Calculated properties

Q: What does PBE give for TaNbN in P4/nmm?
A: The density of states within about 0.2 eV of the Fermi energy is 0.570 states/eV per atom.

Q: What does LDA give for a 2D form of C2As2Te?
A: The density of states within about 0.4 eV of the Fermi energy is 0.232 states/eV per atom.

Task: estimate the PBEsol result for the Ni(Zn) defect (14-fold site) in Y2Zn17 in R-3m (5.88% Ni).
Answer: density of states within about 0.4 eV of the Fermi energy 0.353 states/eV per atom

Task: estimate the PBEsol result for cubic RuTe2.
Answer: E_form -0.36 eV atom⁻¹
Experiment gives it a formation enthalpy of -179 kJ/mol (pyrite type, 298 K).

Q: What does PBEsol+U give for a (001) slab of TiO2 in Pnma (18.1 Å film) (remark: doubtful: it includes the strain energy of another functional's geometry)?
A: The surface energy is 0.84 J m⁻².
In experiments on TiO2 (rutile, P42/mnm), the mean surface energy is 2.2 J/m² (surface enthalpy).

Q: What does HSE06 give for a (010) slab of Li2CoTiO4 in C2/m (7.4 Å film)?
A: The largest local spin magnetic moment μ_spin is 2.591 μ_B.

Q: What does PBEsol give for the Se(As) defect in Hg2AsI in R3m (14.3% Se)?
A: The density of states within about 0.4 eV of the Fermi energy is 0.151 states/eV per atom.

Task: estimate the PET-OMat-S (machine-learned potential) result for Ru2GeSi in P21.
Answer: volume 14.0 Å3/atom

Q: What does rev-vdW-DF2 give for a 2D form of MnPS3 in C2/m (1 layer) (remark: not the ground state)?
A: The computed E_gap is 0.00 eV.
In the lab, bulk MnPS3 (monoclinic, C2/m) shows a band gap of 3.0 eV.

Q: What does r2SCAN give for B19 TiPt?
A: The density of states within about 0.4 eV of the Fermi energy is 0.893 states/eV per atom.

Task: estimate the LDA result for a 2D form of Janus PtSSe in P3m1 (1 layer) (remark: doubtful).
Answer: conduction band minimum below the vacuum level 5.02 eV

Task: estimate the PBEsol result for the C(N) defect (next to 3 Nb and 3 Zr) in HfZr2NbN4 in P-6m2 (1 in 16).
Answer: density of states within about 0.4 eV of the Fermi energy 0.310 states/eV per atom

Q: What does PBEsol give for a (11-20) slab of CoNiSi4 in R-3m (5.7 Å film)?
A: The mean NN distance is 2.291 Å, the film thickness t from the outermost nuclear positions is 3.826 Å and the shortest interatomic distance d_min is 2.274 Å.

Q: What does r2SCAN give for Al4AsN3 in Pm-3m (remark: doubtful: the cell and its end members may not have kept one structure)?
A: The mixing energy relative to AlN and AlAs in the Fm-3m structure is 800.2 meV atom⁻¹.

Q: What does PBEsol give for PdPt2Co3O6 in C2/m?
A: The ρ_calc is 10.56 g/cm3, the mean NN distance is 1.910 Å, the a-axis lattice constant is 4.866 Å, the b is 8.428 Å, the length of lattice vector c is 6.119 Å and the β (conventional cell) is 105.4 degrees.

Q: What does PBE give for the (10-10) surface of MoAl5 in P6322 (8.5 Å film)?
A: The vacuum work function is 4.10 eV.

Task: estimate the PBE result for AgCu7PbN3 in Cm (close pair) (remark: doubtful: it includes the strain energy of another functional's geometry).
Answer: pair interaction energy (negative = attractive) -1.296 eV

Q: What does PBE give for a (100) slab of Ba2PdO3 in Immm (5.8 Å film)?
A: The mean NN distance is 2.187 Å, the film thickness t from the outermost nuclear positions is 3.977 Å and the shortest interatomic distance d_min is 2.067 Å.

Task: estimate the PBEsol result for a (11-20) slab of ordered Ga0.5Al0.5N in P3m1 (4.8 Å film).
Answer: conduction band minimum below the vacuum level 3.97 eV

Task: estimate the r2SCAN+rVV10 result for SnPbSi6C4Ge4 in Pm.
Answer: computed E_gap 0.00 eV

Q: What does LDA (VWN) give for Mo3Fe2CoB3 in Amm2?
A: The density of states within about 0.4 eV of the Fermi energy is 0.785 states/eV per atom, the spin polarization around the Fermi energy is -0.21 % and the largest local spin magnetic moment μ_spin is 0.995 μ_B.

Q: What does PBE give for ZrGeTe in P4/nmm?
A: The volume is 22.0 Å3/atom.
In experiments on it, the volume is 21.42 Å³/atom (diffraction).

Task: estimate the HSE06 result for a (110) slab of zinc blende InSb in F-43m (13.9 Å film).
Answer: ionization potential (IP) 4.89 eV
In experiments on it, the ionisation energy is 4.77 eV (single crystal, (110) face, photoelectric threshold).

Q: What does PBE give for HgBe3S4 in Cm?
A: The a-axis lattice constant is 13.55 Å, the b is 3.580 Å, the length of lattice vector c is 6.360 Å and the β (conventional cell) is 116.5 degrees.